Relaxed structures from a DFT study of interstitial Cr in MoTe2 (P63/mmc)

They can include metastable forms and reference structures, such as a clean host or a free molecule. Learned potentials proposed many of the starting structures, and made any amorphous part.

A periodic cell (CrMo38Te76, charge -1, atomic moments summing to 2.7 μB), relaxed in r2SCAN+rVV10 with forces of up to 0.13 eV/Å left:
115
Lattice="-12.3977 -9.2029 0 -14.1688 6.1353 0 -7.0844 0 -14.1809" pbc="T T T"
Te -19.477 -4.94 -12.543
Te -10.765 -2.127 -12.542
Te -17.552 4.016 -12.543
Te -17.696 -8.168 -12.364
Te -26.494 -5.126 -12.422
Te -22.985 -5.088 -12.433
Te -15.959 -5.1 -12.436
Te -28.326 -2.076 -12.431
Te -14.195 -2.057 -12.436
Te -24.787 -2.039 -12.445
Te -21.261 -1.982 -12.421
Te -17.704 -2.003 -12.436
Te -26.603 0.986 -12.421
Te -23.05 1.045 -12.432
Te -15.899 1.011 -12.439
Te -12.38 0.998 -12.434
Te -8.854 1.033 -12.364
Te -19.453 1.051 -12.434
Te -21.245 4.089 -12.365
Mo -15.881 -7.125 -10.635
Mo -19.476 -6.756 -10.635
Mo -28.289 -4.147 -10.635
Mo -24.74 -4.065 -10.634
Mo -14.2 -4.09 -10.635
Mo -21.21 -4.029 -10.635
Mo -17.737 -4.038 -10.635
Mo -9.193 -1.216 -10.634
Mo -26.561 -1.065 -10.634
Mo -12.417 -1.073 -10.634
Mo -23.054 -0.99 -10.635
Mo -19.462 -0.982 -10.636
Mo -15.931 -1.014 -10.635
Cr -7.079 -0.002 -10.632
Mo -24.853 2.049 -10.634
Mo -21.249 1.995 -10.635
Mo -14.135 2.021 -10.635
Mo -17.642 2.056 -10.636
Mo -10.664 2.083 -10.635
Mo -19.126 4.926 -10.636
Te -17.694 -8.169 -8.905
Te -8.853 1.033 -8.904
Te -21.244 4.088 -8.904
Te -12.433 -5.15 -8.848
Te -22.984 -5.088 -8.836
Te -15.96 -5.1 -8.834
Te -28.326 -2.077 -8.838
Te -14.194 -2.058 -8.833
Te -24.785 -2.039 -8.824
Te -21.259 -1.982 -8.85
Te -17.703 -2.003 -8.836
Te -23.048 1.044 -8.837
Te -15.899 1.011 -8.833
Te -12.38 0.998 -8.836
Te -19.451 1.05 -8.839
Te -14.097 4.077 -8.848
Te -19.476 -4.939 -8.727
Te -10.765 -2.128 -8.727
Te -17.553 4.015 -8.73
Te -19.48 -7.156 -5.352
Te -8.856 -1.023 -5.354
Te -15.936 -7.158 -5.347
Te -12.399 -7.16 -5.336
Te -24.795 -4.09 -5.335
Te -21.259 -4.084 -5.338
Te -17.705 -4.084 -5.339
Te -14.169 -4.09 -5.34
Te -10.63 -4.098 -5.339
Te -23.027 -1.024 -5.34
Te -19.483 -1.022 -5.343
Te -15.94 -1.02 -5.34
Te -12.404 -1.02 -5.341
Te -5.311 -1.023 -5.348
Te -21.255 2.042 -5.349
Te -17.709 2.041 -5.337
Te -14.168 2.049 -5.34
Te -10.627 2.047 -5.347
Te -15.934 5.114 -5.332
Mo -19.48 -5.112 -3.552
Mo -10.628 -2.044 -3.553
Mo -7.087 -2.047 -3.554
Mo -8.853 1.022 -3.555
Mo -5.312 1.026 -3.552
Mo -14.171 -8.178 -3.538
Mo -23.024 -5.114 -3.54
Mo -15.94 -5.115 -3.545
Mo -12.4 -5.114 -3.539
Mo -8.854 -5.115 -3.545
Mo -24.796 -2.045 -3.538
Mo -21.255 -2.041 -3.542
Mo -17.712 -2.041 -3.541
Mo -14.172 -2.043 -3.543
Mo -19.486 1.021 -3.546
Mo -15.936 1.023 -3.541
Mo -12.399 1.025 -3.545
Mo -17.711 4.09 -3.544
Mo -14.167 4.09 -3.535
Te -21.245 -4.088 -1.751
Te -10.622 -4.086 -1.752
Te -8.854 -1.023 -1.757
Te -5.32 -1.02 -1.757
Te -17.712 2.041 -1.751
Te -10.622 2.038 -1.752
Te -7.083 2.046 -1.754
Te -15.944 -7.157 -1.743
Te -12.398 -7.158 -1.738
Te -24.792 -4.091 -1.737
Te -17.71 -4.091 -1.749
Te -14.173 -4.087 -1.748
Te -7.084 -4.089 -1.75
Te -23.026 -1.022 -1.74
Te -19.483 -1.02 -1.744
Te -15.94 -1.02 -1.743
Te -12.396 -1.022 -1.749
Te -14.166 2.045 -1.739
Te -15.942 5.112 -1.74

A periodic cell (CrMo38Te76, charge +1, atomic moments summing to 0.9 μB), relaxed in r2SCAN+rVV10:
115
Lattice="-12.3977 -9.2029 0 -14.1688 6.1353 0 -7.0844 0 -14.1809" pbc="T T T"
Te -10.737 -2.109 -12.558
Te -19.477 -4.957 -12.548
Te -24.795 -2.042 -12.451
Te -17.568 4.018 -12.549
Te -17.71 -8.183 -12.384
Te -26.521 -5.115 -12.426
Te -23.004 -5.091 -12.443
Te -15.944 -5.104 -12.439
Te -28.332 -2.063 -12.437
Te -21.266 -2.005 -12.426
Te -17.698 -2.022 -12.437
Te -14.176 -2.05 -12.435
Te -26.581 0.999 -12.421
Te -23.046 1.029 -12.441
Te -19.463 1.028 -12.441
Te -15.918 1.011 -12.441
Te -12.4 1.01 -12.439
Te -8.861 1.049 -12.373
Te -21.228 4.076 -12.377
Mo -15.897 -7.134 -10.637
Mo -19.496 -6.782 -10.637
Mo -28.318 -4.12 -10.637
Mo -24.755 -4.069 -10.638
Mo -21.226 -4.062 -10.638
Mo -17.725 -4.071 -10.638
Mo -14.183 -4.089 -10.636
Mo -9.17 -1.202 -10.638
Mo -26.562 -1.059 -10.637
Mo -23.058 -1.001 -10.638
Mo -19.466 -1.003 -10.639
Mo -15.93 -1.018 -10.638
Mo -12.385 -1.047 -10.637
Cr -7.089 -0.008 -10.638
Mo -21.255 1.988 -10.639
Mo -14.155 2.031 -10.637
Mo -24.813 2.067 -10.637
Mo -17.676 2.054 -10.639
Mo -10.677 2.081 -10.637
Mo -19.156 4.913 -10.638
Te -17.709 -8.182 -8.892
Te -12.409 -5.137 -8.852
Te -21.265 -2.005 -8.851
Te -8.86 1.05 -8.904
Te -21.227 4.076 -8.901
Te -23.005 -5.09 -8.833
Te -15.945 -5.104 -8.835
Te -28.333 -2.063 -8.837
Te -24.793 -2.043 -8.824
Te -17.698 -2.021 -8.84
Te -14.177 -2.049 -8.839
Te -23.043 1.028 -8.834
Te -19.462 1.027 -8.837
Te -15.919 1.011 -8.836
Te -12.399 1.009 -8.834
Te -14.123 4.088 -8.849
Te -19.477 -4.956 -8.727
Te -10.736 -2.109 -8.717
Te -17.568 4.017 -8.729
Te -19.482 -7.156 -5.348
Te -15.938 -7.157 -5.347
Te -12.399 -7.158 -5.339
Te -24.795 -4.091 -5.338
Te -21.258 -4.085 -5.339
Te -17.706 -4.084 -5.339
Te -14.168 -4.089 -5.342
Te -10.628 -4.096 -5.338
Te -23.026 -1.023 -5.341
Te -19.483 -1.022 -5.343
Te -15.94 -1.021 -5.341
Te -12.403 -1.02 -5.34
Te -8.854 -1.022 -5.349
Te -5.311 -1.024 -5.345
Te -21.255 2.043 -5.347
Te -17.71 2.04 -5.338
Te -14.168 2.048 -5.342
Te -10.627 2.045 -5.346
Te -15.935 5.114 -5.335
Mo -19.481 -5.111 -3.551
Mo -10.627 -2.043 -3.551
Mo -7.086 -2.048 -3.552
Mo -8.854 1.023 -3.552
Mo -5.313 1.025 -3.551
Mo -14.171 -8.178 -3.544
Mo -23.024 -5.114 -3.544
Mo -15.939 -5.114 -3.547
Mo -12.4 -5.112 -3.542
Mo -8.854 -5.115 -3.546
Mo -24.797 -2.045 -3.543
Mo -21.255 -2.041 -3.544
Mo -17.712 -2.041 -3.543
Mo -14.172 -2.044 -3.545
Mo -19.486 1.021 -3.548
Mo -15.936 1.022 -3.544
Mo -12.399 1.024 -3.546
Mo -17.711 4.09 -3.545
Mo -14.167 4.089 -3.541
Te -21.247 -4.088 -1.754
Te -17.71 -4.091 -1.751
Te -14.172 -4.087 -1.751
Te -10.621 -4.086 -1.754
Te -7.083 -4.09 -1.75
Te -12.396 -1.023 -1.75
Te -8.854 -1.023 -1.756
Te -5.318 -1.02 -1.758
Te -17.711 2.041 -1.754
Te -10.623 2.039 -1.754
Te -7.083 2.046 -1.754
Te -15.942 -7.157 -1.748
Te -12.398 -7.157 -1.746
Te -24.793 -4.091 -1.746
Te -23.027 -1.022 -1.745
Te -19.483 -1.02 -1.748
Te -15.94 -1.021 -1.746
Te -14.167 2.046 -1.744
Te -15.939 5.114 -1.747

A periodic cell (CrMo18Te36, charge +2, atomic moments summing to 3.3 μB), relaxed in r2SCAN+rVV10:
55
Lattice="10.6266 0 0 5.3133 9.2029 0 0 0 14.1809" pbc="T T T"
Cr 3.551 2.077 0.477
Te 8.854 1.036 1.796
Te 7.094 4.111 1.791
Te 10.618 4.111 1.787
Te 5.314 7.173 1.795
Te 8.857 7.163 1.785
Te 12.395 7.172 1.781
Te 1.663 0.976 1.855
Te 5.426 0.97 1.855
Te 3.539 4.245 1.863
Mo 3.536 2.055 3.543
Mo 7.11 2.078 3.603
Mo 10.589 2.077 3.603
Mo 5.346 5.14 3.604
Mo 8.853 5.127 3.582
Mo 12.353 5.147 3.604
Mo 10.622 8.148 3.602
Mo 7.085 8.153 3.602
Mo 14.157 8.185 3.593
Te 1.777 1.04 5.367
Te 5.304 1.038 5.364
Te 8.851 1.028 5.406
Te 3.538 4.099 5.365
Te 7.102 4.115 5.405
Te 10.609 4.113 5.405
Te 5.306 7.175 5.405
Te 8.855 7.156 5.406
Te 12.399 7.174 5.412
Te 3.525 2.067 8.799
Te 7.085 2.078 8.752
Te 10.587 2.071 8.753
Te 5.316 5.145 8.751
Te 8.839 5.135 8.841
Te 12.356 5.146 8.75
Te 7.058 8.18 8.753
Te 10.609 8.177 8.751
Te 14.146 8.198 8.831
Mo 1.669 0.997 10.539
Mo 5.389 0.99 10.539
Mo 3.524 4.222 10.537
Mo 8.838 1.093 10.584
Mo 7.027 4.09 10.588
Mo 10.657 4.084 10.588
Mo 5.335 7.154 10.584
Mo 8.838 7.239 10.587
Mo 12.337 7.155 10.583
Te 3.525 2.069 12.103
Te 8.836 5.134 12.343
Te 14.144 8.197 12.343
Te 7.064 2.056 12.391
Te 10.607 2.051 12.39
Te 5.286 5.135 12.392
Te 12.382 5.137 12.395
Te 7.051 8.206 12.389
Te 10.614 8.2 12.395

A periodic cell (CrMo18Te36, charge +2, net moment 4 μB), relaxed in HSE06:
55
Lattice="10.6266 0 0 5.3133 9.2029 0 0 0 14.1809" pbc="T T T"
Te 5.308 1.023 1.792
Te 8.867 1.033 1.839
Te 3.537 4.089 1.789
Te 7.084 4.092 1.776
Te 10.627 4.093 1.797
Te 5.321 7.179 1.837
Te 8.856 7.163 1.798
Te 12.391 7.159 1.798
Te 1.801 1.048 1.86
Mo 5.31 5.098 3.549
Mo 3.566 2.059 3.578
Mo 7.066 2.053 3.554
Mo 10.629 2.062 3.597
Mo 8.844 5.107 3.562
Mo 12.395 5.11 3.568
Mo 7.098 8.179 3.595
Mo 10.622 8.182 3.57
Mo 14.148 8.173 3.586
Te 5.324 1.027 5.346
Te 8.841 1.032 5.345
Te 3.551 4.103 5.342
Te 7.074 4.089 5.332
Te 10.622 4.107 5.348
Te 5.311 7.146 5.342
Te 8.864 7.15 5.348
Te 12.388 7.154 5.349
Te 1.787 1.035 5.357
Te 3.551 2.049 8.825
Te 7.076 2.053 8.826
Te 10.629 2.057 8.832
Te 5.317 5.096 8.826
Te 8.865 5.114 8.843
Te 12.388 5.1 8.832
Te 7.098 8.171 8.829
Te 10.615 8.176 8.828
Te 14.152 8.168 8.818
Mo 1.79 1.03 10.588
Mo 5.317 1.02 10.604
Mo 8.841 1.024 10.579
Mo 3.544 4.093 10.606
Mo 7.095 4.096 10.613
Mo 10.63 4.104 10.626
Mo 5.311 7.141 10.577
Mo 12.373 7.144 10.596
Mo 8.874 7.15 10.62
Te 10.618 2.024 12.338
Te 7.072 8.17 12.336
Te 14.138 8.155 12.313
Te 3.548 2.044 12.376
Te 7.083 2.04 12.377
Te 5.312 5.11 12.378
Te 8.855 5.111 12.398
Te 12.403 5.114 12.385
Te 10.631 8.18 12.383
Cr 10.625 -0.001 14.178

A periodic cell (CrMo18Te36, charge +1, net moment 1 μB), relaxed in HSE06 with forces of up to 0.16 eV/Å left:
55
Lattice="10.6266 0 0 5.3133 9.2029 0 0 0 14.1809" pbc="T T T"
Te 10.633 4.219 1.637
Te 8.964 7.101 1.633
Te 12.336 7.12 1.615
Te 7.102 4.101 1.733
Te 1.764 1.022 1.795
Te 5.309 1.01 1.77
Te 8.845 1.064 1.804
Te 3.529 4.092 1.762
Te 5.339 7.123 1.806
Mo 3.554 2.056 3.528
Mo 7.04 2.085 3.527
Mo 10.612 2.407 3.53
Mo 5.321 5.046 3.528
Mo 8.875 5.127 3.528
Mo 12.368 5.161 3.529
Mo 7.388 7.985 3.527
Mo 13.876 8.011 3.527
Mo 10.651 8.116 3.527
Cr 15.934 9.197 3.53
Te 1.764 1.023 5.263
Te 5.31 1.009 5.284
Te 8.843 1.064 5.252
Te 3.53 4.092 5.295
Te 7.102 4.1 5.323
Te 5.339 7.123 5.251
Te 10.634 4.22 5.42
Te 8.964 7.1 5.422
Te 12.337 7.12 5.441
Te 3.54 2.043 8.849
Te 5.312 5.111 8.849
Te 7.082 2.043 8.85
Te 10.625 2.045 8.852
Te 8.851 5.111 8.857
Te 12.401 5.112 8.856
Te 7.083 8.18 8.852
Te 10.626 8.184 8.857
Te 14.17 8.182 8.853
Mo 1.774 1.027 10.621
Mo 5.315 1.031 10.621
Mo 8.858 1.029 10.622
Mo 3.549 4.09 10.621
Mo 7.083 4.091 10.621
Mo 10.631 4.093 10.621
Mo 5.318 7.159 10.62
Mo 8.858 7.163 10.621
Mo 12.405 7.164 10.621
Te 3.539 2.044 12.393
Te 7.082 2.044 12.393
Te 10.625 2.045 12.391
Te 5.311 5.112 12.392
Te 8.851 5.11 12.385
Te 12.402 5.11 12.385
Te 7.083 8.179 12.389
Te 10.627 8.184 12.386
Te 14.171 8.181 12.389

A periodic cell (CrMo18Te36), relaxed in HSE06:
55
Lattice="10.6266 0 0 5.3133 9.2029 0 0 0 14.1809" pbc="T T T"
Te 10.638 4.181 1.64
Te 8.95 7.119 1.641
Te 12.292 7.099 1.643
Te 1.776 1.024 1.823
Te 5.319 1.032 1.757
Te 8.844 1.023 1.811
Te 3.543 4.099 1.766
Te 7.132 4.12 1.773
Te 5.31 7.145 1.808
Mo 3.575 2.063 3.529
Mo 7.06 2.072 3.527
Mo 10.612 2.365 3.532
Mo 5.326 5.081 3.53
Mo 12.332 5.126 3.53
Mo 8.965 5.168 3.53
Mo 7.359 7.997 3.53
Mo 13.87 8 3.525
Mo 10.611 8.134 3.528
Cr 15.921 9.184 3.531
Te 1.781 1.023 5.238
Te 8.843 1.025 5.246
Te 5.314 7.146 5.25
Te 5.321 1.031 5.298
Te 3.542 4.099 5.294
Te 7.133 4.118 5.285
Te 10.639 4.186 5.421
Te 8.954 7.12 5.418
Te 12.295 7.103 5.411
Te 3.54 2.044 8.845
Te 7.084 2.045 8.847
Te 10.625 2.043 8.849
Te 5.313 5.111 8.846
Te 7.083 8.18 8.849
Te 14.168 8.181 8.85
Te 8.852 5.112 8.855
Te 12.402 5.112 8.854
Te 10.627 8.186 8.856
Mo 1.775 1.026 10.62
Mo 5.315 1.033 10.621
Mo 8.857 1.027 10.621
Mo 3.55 4.089 10.62
Mo 7.084 4.092 10.62
Mo 10.631 4.091 10.619
Mo 5.317 7.159 10.619
Mo 8.857 7.163 10.621
Mo 12.403 7.163 10.621
Te 3.539 2.045 12.395
Te 7.083 2.046 12.395
Te 10.626 2.044 12.391
Te 5.313 5.112 12.393
Te 8.853 5.11 12.384
Te 12.402 5.11 12.384
Te 7.082 8.18 12.39
Te 10.627 8.185 12.386
Te 14.169 8.18 12.391

A periodic cell (CrMo18Te36, charge -1, net moment 3 μB), relaxed in HSE06:
55
Lattice="10.6266 0 0 5.3133 9.2029 0 0 0 14.1809" pbc="T T T"
Te 10.635 4.2 1.639
Te 8.957 7.11 1.636
Te 12.306 7.105 1.631
Te 1.782 1.03 1.821
Te 5.317 1.018 1.763
Te 8.84 1.039 1.816
Te 3.535 4.099 1.766
Te 7.122 4.113 1.768
Te 5.319 7.132 1.814
Mo 3.579 2.067 3.53
Mo 7.046 2.079 3.529
Mo 10.618 2.403 3.531
Mo 5.323 5.059 3.53
Mo 12.334 5.143 3.53
Mo 8.941 5.16 3.53
Mo 7.394 7.989 3.529
Mo 13.848 7.99 3.53
Mo 10.623 8.114 3.529
Cr 15.927 9.19 3.536
Te 1.785 1.03 5.241
Te 8.837 1.04 5.246
Te 5.32 7.131 5.248
Te 5.318 1.018 5.293
Te 3.535 4.099 5.295
Te 7.123 4.112 5.291
Te 10.635 4.202 5.422
Te 8.957 7.111 5.422
Te 12.305 7.106 5.428
Te 3.54 2.043 8.842
Te 7.083 2.044 8.844
Te 10.625 2.044 8.847
Te 5.312 5.11 8.843
Te 7.083 8.18 8.846
Te 14.17 8.182 8.847
Te 8.851 5.111 8.852
Te 12.402 5.112 8.851
Te 10.626 8.185 8.853
Mo 1.776 1.027 10.619
Mo 5.314 1.033 10.619
Mo 8.857 1.028 10.62
Mo 3.55 4.088 10.619
Mo 7.083 4.091 10.619
Mo 10.63 4.092 10.618
Mo 5.317 7.159 10.618
Mo 8.857 7.163 10.62
Mo 12.405 7.164 10.619
Te 3.539 2.044 12.396
Te 7.082 2.045 12.395
Te 10.626 2.044 12.392
Te 5.312 5.112 12.393
Te 8.851 5.11 12.386
Te 12.402 5.11 12.385
Te 7.082 8.18 12.391
Te 10.627 8.185 12.387
Te 14.171 8.181 12.391

A periodic cell (CrMo18Te36, charge -2), relaxed in HSE06 with forces of up to 0.15 eV/Å left:
55
Lattice="10.6266 0 0 5.3133 9.2029 0 0 0 14.1809" pbc="T T T"
Te 10.659 4.185 1.642
Te 8.968 7.118 1.647
Te 12.313 7.097 1.661
Te 1.769 0.977 1.827
Te 5.323 1.019 1.774
Te 8.855 1.044 1.829
Te 3.549 4.096 1.769
Te 7.145 4.132 1.793
Te 5.374 7.171 1.801
Mo 3.567 2.061 3.534
Mo 7.058 2.084 3.538
Mo 10.587 2.391 3.536
Mo 5.315 5.089 3.529
Mo 12.347 5.107 3.542
Mo 9.003 5.187 3.54
Mo 7.374 7.96 3.529
Mo 10.596 8.105 3.548
Cr 15.842 9.181 3.466
Mo 13.768 8.059 3.584
Te 1.749 0.971 5.215
Te 8.849 1.042 5.23
Te 5.316 7.188 5.218
Te 5.316 1.025 5.304
Te 3.557 4.09 5.308
Te 7.136 4.135 5.275
Te 10.656 4.175 5.439
Te 8.947 7.119 5.435
Te 12.282 7.076 5.455
Te 3.54 2.04 8.829
Te 7.083 2.047 8.831
Te 10.626 2.045 8.845
Te 5.313 5.11 8.843
Te 8.853 5.111 8.843
Te 12.408 5.112 8.843
Te 7.085 8.178 8.834
Te 14.172 8.185 8.841
Te 10.624 8.187 8.851
Mo 1.783 1.02 10.613
Mo 5.315 1.039 10.614
Mo 8.848 1.031 10.616
Mo 3.548 4.077 10.616
Mo 7.09 4.086 10.614
Mo 10.633 4.1 10.612
Mo 5.323 7.165 10.615
Mo 8.852 7.159 10.616
Mo 12.407 7.166 10.614
Te 3.541 2.039 12.399
Te 7.081 2.048 12.399
Te 10.628 2.046 12.381
Te 5.316 5.111 12.386
Te 8.856 5.109 12.387
Te 12.405 5.113 12.383
Te 7.087 8.181 12.394
Te 10.627 8.186 12.38
Te 14.172 8.185 12.388

A periodic cell (CrMo18Te36, charge -2, net moment 4 μB), relaxed in HSE06 with forces of up to 0.23 eV/Å left:
55
Lattice="10.6266 0 0 5.3133 9.2029 0 0 0 14.1809" pbc="T T T"
Te 10.642 4.201 1.647
Te 8.946 7.112 1.637
Te 12.302 7.104 1.642
Te 1.794 1.038 1.813
Te 5.319 1.014 1.772
Te 8.832 1.05 1.793
Te 3.542 4.096 1.763
Te 7.13 4.115 1.78
Te 5.31 7.114 1.805
Mo 3.581 2.071 3.535
Mo 7.056 2.075 3.536
Mo 10.614 2.403 3.535
Mo 5.316 5.058 3.538
Mo 12.352 5.133 3.536
Mo 8.95 5.172 3.536
Mo 7.385 7.985 3.532
Mo 13.844 7.999 3.533
Mo 10.609 8.11 3.534
Cr 15.914 9.192 3.478
Te 1.782 1.029 5.234
Te 5.311 7.135 5.244
Te 5.319 1.015 5.298
Te 8.846 1.038 5.253
Te 3.542 4.094 5.312
Te 7.129 4.114 5.295
Te 10.642 4.199 5.427
Te 8.943 7.116 5.434
Te 12.304 7.107 5.428
Te 3.541 2.045 8.842
Te 7.079 2.042 8.838
Te 7.082 8.181 8.843
Te 10.629 2.039 8.859
Te 5.315 5.11 8.853
Te 8.849 5.112 8.862
Te 12.403 5.111 8.854
Te 10.627 8.186 8.862
Te 14.169 8.187 8.853
Mo 1.79 1.021 10.618
Mo 5.312 1.039 10.618
Mo 8.843 1.038 10.62
Mo 3.549 4.083 10.617
Mo 7.085 4.073 10.618
Mo 10.633 4.091 10.617
Mo 5.32 7.165 10.617
Mo 8.85 7.173 10.618
Mo 12.408 7.162 10.618
Te 3.541 2.046 12.393
Te 7.077 2.043 12.4
Te 10.629 2.04 12.378
Te 5.315 5.11 12.38
Te 8.85 5.112 12.374
Te 12.404 5.109 12.381
Te 7.081 8.181 12.392
Te 10.628 8.184 12.375
Te 14.169 8.185 12.383

A periodic cell (CrMo18Te36, net moment 4 μB), relaxed in HSE06:
55
Lattice="10.6266 0 0 5.3133 9.2029 0 0 0 14.1809" pbc="T T T"
Te 10.639 4.204 1.624
Te 8.962 7.117 1.618
Te 12.313 7.115 1.615
Te 5.311 1.007 1.73
Te 1.79 1.031 1.824
Te 8.837 1.034 1.82
Te 3.518 4.096 1.752
Te 7.122 4.109 1.789
Te 5.317 7.13 1.818
Mo 7 2.044 3.528
Mo 3.615 2.07 3.529
Mo 10.626 2.42 3.531
Mo 5.283 5.039 3.529
Mo 8.963 5.178 3.529
Mo 12.333 5.16 3.53
Mo 7.414 7.986 3.528
Mo 13.844 7.988 3.529
Mo 10.634 8.125 3.528
Cr 5.309 9.194 3.534
Te 1.792 1.032 5.236
Te 8.835 1.034 5.241
Te 5.318 7.129 5.242
Te 5.311 1.006 5.327
Te 3.518 4.095 5.308
Te 7.123 4.108 5.269
Te 10.638 4.205 5.435
Te 8.962 7.118 5.439
Te 12.313 7.116 5.442
Te 3.539 2.043 8.846
Te 7.083 2.044 8.847
Te 10.625 2.044 8.849
Te 5.312 5.11 8.845
Te 7.082 8.18 8.848
Te 14.171 8.182 8.849
Te 8.85 5.111 8.855
Te 12.402 5.112 8.854
Te 10.626 8.186 8.856
Mo 1.774 1.026 10.62
Mo 5.315 1.033 10.62
Mo 8.858 1.028 10.621
Mo 3.55 4.089 10.62
Mo 7.082 4.091 10.62
Mo 10.63 4.092 10.619
Mo 5.318 7.159 10.619
Mo 8.857 7.163 10.62
Mo 12.405 7.164 10.62
Te 3.539 2.044 12.394
Te 7.082 2.045 12.394
Te 10.626 2.044 12.391
Te 5.312 5.112 12.393
Te 8.85 5.109 12.384
Te 12.402 5.111 12.384
Te 7.081 8.18 12.39
Te 10.627 8.184 12.385
Te 14.172 8.181 12.39

A periodic cell (CrMo18Te36, net moment 2 μB), relaxed in HSE06:
55
Lattice="10.6266 0 0 5.3133 9.2029 0 0 0 14.1809" pbc="T T T"
Te 10.626 4.205 1.638
Te 8.952 7.102 1.635
Te 12.318 7.111 1.626
Te 7.104 4.102 1.744
Te 1.788 1.035 1.805
Te 5.319 1.01 1.77
Te 8.843 1.046 1.803
Te 3.532 4.103 1.768
Te 5.325 7.132 1.802
Mo 3.577 2.065 3.529
Mo 7.049 2.081 3.529
Mo 10.627 2.411 3.531
Mo 5.327 5.061 3.53
Mo 8.884 5.13 3.529
Mo 12.351 5.15 3.53
Mo 7.401 7.997 3.528
Mo 13.857 7.997 3.529
Mo 10.636 8.116 3.528
Cr 5.311 9.199 3.532
Te 1.789 1.035 5.255
Te 5.32 1.009 5.286
Te 8.841 1.046 5.256
Te 3.533 4.102 5.292
Te 7.105 4.101 5.314
Te 5.326 7.132 5.258
Te 10.626 4.205 5.421
Te 8.952 7.102 5.422
Te 12.318 7.111 5.432
Te 3.541 2.044 8.845
Te 7.083 2.044 8.847
Te 10.626 2.044 8.848
Te 5.312 5.112 8.846
Te 7.083 8.181 8.848
Te 14.169 8.182 8.849
Te 8.85 5.111 8.854
Te 12.4 5.111 8.853
Te 10.626 8.185 8.855
Mo 1.775 1.027 10.62
Mo 5.315 1.031 10.62
Mo 8.858 1.028 10.621
Mo 3.549 4.09 10.619
Mo 7.083 4.09 10.62
Mo 10.629 4.091 10.62
Mo 5.317 7.16 10.619
Mo 8.856 7.163 10.62
Mo 12.404 7.163 10.62
Te 3.54 2.044 12.395
Te 7.083 2.044 12.394
Te 10.626 2.044 12.392
Te 5.312 5.112 12.393
Te 8.851 5.11 12.385
Te 12.401 5.11 12.385
Te 7.082 8.181 12.391
Te 10.626 8.183 12.386
Te 14.17 8.18 12.39

A periodic cell (CrMo18Te36, charge +2, net moment 4 μB), relaxed in DD-RSH-CAM:
55
Lattice="10.6266 0 0 5.3133 9.2029 0 0 0 14.1809" pbc="T T T"
Te 5.309 1.024 1.79
Te 8.858 1.038 1.846
Te 3.538 4.089 1.788
Te 7.083 4.092 1.774
Te 10.627 4.094 1.795
Te 5.321 7.168 1.843
Te 8.857 7.162 1.796
Te 12.391 7.159 1.796
Te 1.807 1.051 1.867
Mo 3.569 2.061 3.584
Mo 7.063 2.054 3.561
Mo 10.629 2.063 3.601
Mo 5.31 5.095 3.557
Mo 8.842 5.106 3.564
Mo 12.396 5.11 3.57
Mo 7.099 8.178 3.599
Mo 10.622 8.183 3.572
Mo 14.148 8.173 3.589
Te 7.075 4.09 5.342
Te 1.788 1.036 5.365
Te 5.324 1.026 5.356
Te 8.841 1.032 5.353
Te 3.55 4.103 5.352
Te 10.623 4.108 5.355
Te 5.311 7.147 5.351
Te 8.865 7.15 5.354
Te 12.388 7.154 5.355
Te 3.551 2.048 8.819
Te 7.075 2.053 8.82
Te 10.628 2.056 8.823
Te 5.317 5.095 8.819
Te 8.864 5.113 8.833
Te 12.39 5.099 8.822
Te 7.098 8.171 8.821
Te 10.615 8.177 8.818
Te 14.151 8.167 8.81
Mo 1.791 1.03 10.585
Mo 5.317 1.02 10.602
Mo 8.84 1.025 10.575
Mo 3.543 4.093 10.604
Mo 7.097 4.096 10.61
Mo 10.63 4.107 10.617
Mo 5.311 7.14 10.573
Mo 8.876 7.149 10.613
Mo 12.37 7.142 10.59
Te 10.618 2.034 12.332
Te 7.081 8.165 12.329
Te 14.132 8.152 12.306
Te 3.548 2.044 12.378
Te 7.083 2.041 12.379
Te 5.312 5.109 12.379
Te 8.856 5.111 12.399
Te 12.401 5.113 12.386
Te 10.631 8.178 12.384
Cr 10.625 -0.001 14.178

A periodic cell (CrMo18Te36, charge +1, net moment 1 μB), relaxed in DD-RSH-CAM:
55
Lattice="10.6266 0 0 5.3133 9.2029 0 0 0 14.1809" pbc="T T T"
Te 10.632 4.218 1.625
Te 8.964 7.098 1.621
Te 12.335 7.119 1.609
Te 7.105 4.104 1.722
Te 1.784 1.033 1.781
Te 5.31 1.006 1.768
Te 8.818 1.074 1.789
Te 3.527 4.097 1.759
Te 5.335 7.099 1.791
Cr 0.013 0.004 3.53
Mo 3.56 2.062 3.528
Mo 7.036 2.098 3.528
Mo 10.612 2.431 3.53
Mo 5.329 5.039 3.529
Mo 8.879 5.127 3.529
Mo 12.357 5.163 3.53
Mo 7.413 7.973 3.527
Mo 13.866 8.008 3.528
Mo 10.648 8.103 3.527
Te 1.786 1.032 5.277
Te 5.31 1.005 5.286
Te 8.817 1.073 5.267
Te 3.528 4.095 5.299
Te 7.105 4.103 5.335
Te 5.336 7.099 5.268
Te 10.632 4.217 5.433
Te 8.964 7.098 5.436
Te 12.335 7.118 5.448
Te 3.539 2.043 8.843
Te 7.082 2.043 8.844
Te 10.624 2.044 8.846
Te 5.311 5.111 8.843
Te 7.082 8.18 8.845
Te 14.17 8.182 8.847
Te 8.85 5.11 8.854
Te 12.401 5.111 8.853
Te 10.626 8.185 8.853
Mo 1.774 1.026 10.621
Mo 5.314 1.031 10.621
Mo 8.857 1.028 10.622
Mo 3.549 4.089 10.62
Mo 7.081 4.09 10.62
Mo 10.63 4.091 10.62
Mo 5.317 7.159 10.619
Mo 8.857 7.164 10.621
Mo 12.405 7.164 10.621
Te 3.539 2.043 12.398
Te 7.082 2.044 12.398
Te 10.625 2.044 12.396
Te 5.311 5.112 12.396
Te 8.851 5.109 12.387
Te 12.402 5.11 12.387
Te 7.082 8.179 12.394
Te 10.627 8.184 12.389
Te 14.171 8.181 12.395
